First-principles data

| compound | symmetry | system | experiment | theory | theoretical energy band gap [eV] |
|---|---|---|---|---|---|
| PbMg₄SeTe₄ | R3m, #160 | - | - | DFT (PBEsol) | 1.4 |
| InGaN₂ | R3m, #160 | - | In0.5Ga0.5N (alloy, wurtzite, P63mc): band gap 1.75 eV (film, 295 K, optical absorption) | HSE06@PBE | 1.2 |
| CaRuO2Se | P4/mmm | at 5 GPa | - | r2SCAN meta-GGA | 0.0 |
| HfZrTi₂O₈ | Pmm2, #25 | - | - | HSE06+D3(BJ)-ATM | 3.6 |
| SnGeSi₄ | Imm2, #44 | - | - | SCAN | 0.5 |
| CuPt-ordered In₂PAs | - | - | - | r2SCAN meta-GGA | 0.5 |
| 24R-ZnS | - | +1.5% biaxial strain in the (11-20) plane | unstrained ZnS (phase not stated): band gap 3.54 eV (300 K, direct) | DFT (PBE) | 1.9 |
| GaBP₂ | P3m1, #156 | -0.5% biaxial strain in the (0001) plane | - | PBE+D3 | 0.3 |